First-principles data

* VNbMoP3 [R3], +1.6% biaxial strain in the (0001) plane: HSE06 hybrid DFT (remark: without LO-TO splitting) top zone-centre optical mode 423 cm-1
* Sb4Se3 [R-3m]: r2SCAN+D3(BJ) (remark: without LO-TO splitting) top zone-centre optical mode 198 cm-1
* PtIrW2 [P4/mmm]: HSE06 hybrid DFT (remark: without LO-TO splitting) top zone-centre optical mode 197 cm-1
* Hg4SSeTe2 [I-42m]: BEEF-vdW (remark: without LO-TO splitting) top zone-centre optical mode 202 cm-1
* Nb2FePtSn2 [I-42d], -3% biaxial strain in the (100) plane: HSE06 hybrid DFT (remark: without LO-TO splitting) top zone-centre optical mode 296 cm-1
* In4NAs2P [R3m]: r2SCAN meta-GGA (remark: without LO-TO splitting) top zone-centre optical mode 496 cm-1
* RbO2Cl [Cmcm]: r2SCAN+D4 (remark: without LO-TO splitting) top zone-centre optical mode 826 cm-1
* Ba2Cd3Ag [R-3m]: SevenNet-l3i5 (machine-learned potential) (remark: without LO-TO splitting) top zone-centre optical mode 117 cm-1
* Be4HgSe2Te3 [R3m]: SevenNet-0 (machine-learned potential) (remark: without LO-TO splitting) top zone-centre optical mode 513 cm-1
* AgCuGa2O4 [P-6m2], at 1.5 GPa: HSE06 hybrid DFT (remark: without LO-TO splitting) top zone-centre optical mode 753 cm-1
* In3Ga2As4Sb [R3m]: DFT (PBEsol) (remark: without LO-TO splitting) top zone-centre optical mode 251 cm-1
* alpha-FeSi2, -2% [001] uniaxial strain: HSEsol (remark: without LO-TO splitting) top zone-centre optical mode 629 cm-1
* AlCuBaSi2 [I-4m2], +1.6% strain along [001], no Poisson relaxation: DFT (PBEsol) (remark: without LO-TO splitting) top zone-centre optical mode 347 cm-1
* rock-salt BaO [Fm-3m], -1% isotropic strain within the (001) plane: r2SCAN meta-GGA (remark: doubtful: two programs disagree under PBEsol; without LO-TO splitting) top zone-centre optical mode 128 cm-1 [lab value: unstrained BaO (Fm-3m): highest zone-centre phonon 146 cm⁻¹ (infrared TO mode)]
* CoPtIrTi [Pmmm]: PET-OMat-S (machine-learned potential) (remark: without LO-TO splitting) top zone-centre optical mode 239 cm-1
* AlAsSiSe [P3m1]: rev-vdW-DF2 (remark: without LO-TO splitting) top zone-centre optical mode 483 cm-1
* Ag2PtNiO4 [P2/m]: r2SCAN meta-GGA (remark: without LO-TO splitting) top zone-centre optical mode 675 cm-1
* V3ZrC4 [Pmm2]: r2SCAN meta-GGA (remark: without LO-TO splitting) top zone-centre optical mode 716 cm-1
* HgSc4As4Se [R3m], +1.5% uniaxial strain along [11-20]: DFT (PBEsol) (remark: without LO-TO splitting) top zone-centre optical mode 294 cm-1
* L12 NiPt3 [Pm-3m], [110], [001] shear strain component = +2.25%: DFT (PBEsol) (remark: without LO-TO splitting) top zone-centre optical mode 215 cm-1
* ZnCuTi4 [P4/mmm]: HSE06 hybrid DFT (remark: without LO-TO splitting) top zone-centre optical mode 304 cm-1
* FeGa2Si [P63/mmc], -2.4% biaxial strain in the (0001) plane: DFT (PBEsol) (remark: without LO-TO splitting) top zone-centre optical mode 427 cm-1
* In6N3PAs2 [P31m], at 8 GPa: PET-MAD-S 1.6 (machine-learned potential) (remark: without LO-TO splitting) top zone-centre optical mode 551 cm-1
* PtTiS2Se2 [P-3m1], under an applied pressure of 6 GPa: HSE06+D3(BJ) (remark: without LO-TO splitting) top zone-centre optical mode 382 cm-1
* ordered Sn0.625Si0.375 [P-43m]: DFT (PBEsol) (remark: without LO-TO splitting) top zone-centre optical mode 326 cm-1
* BeZn3S2Se2 [Amm2]: PET-OMat-S (machine-learned potential) (remark: without LO-TO splitting) top zone-centre optical mode 467 cm-1
* Ge7S3Se4 [R3m]: PET-OMAD-S (machine-learned potential) (remark: without LO-TO splitting) top zone-centre optical mode 260 cm-1
* zinc-blende BP [F-43m], +1% uniaxial strain along [110]: r2SCAN+D3(BJ)-ATM (remark: without LO-TO splitting) top zone-centre optical mode 825 cm-1 [lab value: unstrained BP (zinc blende, F-43m): highest zone-centre phonon 794 cm⁻¹ (300 K, Raman scattering)]
* wurtzite ZnS [P63mc], [1-100], [0001] shear strain component = +4.5%: HISS (remark: without LO-TO splitting) top zone-centre optical mode 347 cm-1 [lab value: unstrained ZnS (F-43m): highest zone-centre phonon 276.9 cm⁻¹ (inelastic neutron scattering at room temperature)]
* NS [P21/c], under an applied pressure of 6 GPa: rVV10 (remark: without LO-TO splitting) top zone-centre optical mode 920 cm-1
* SnPb2SiO8 [P2/m]: DFT (PBEsol) (remark: without LO-TO splitting) top zone-centre optical mode 805 cm-1
* anatase HfO2: PET-OMAD-S (machine-learned potential) (remark: without LO-TO splitting) top zone-centre optical mode 639 cm-1 [lab value: HfO2 (P21/c): highest zone-centre phonon 773 cm⁻¹ (Raman scattering)]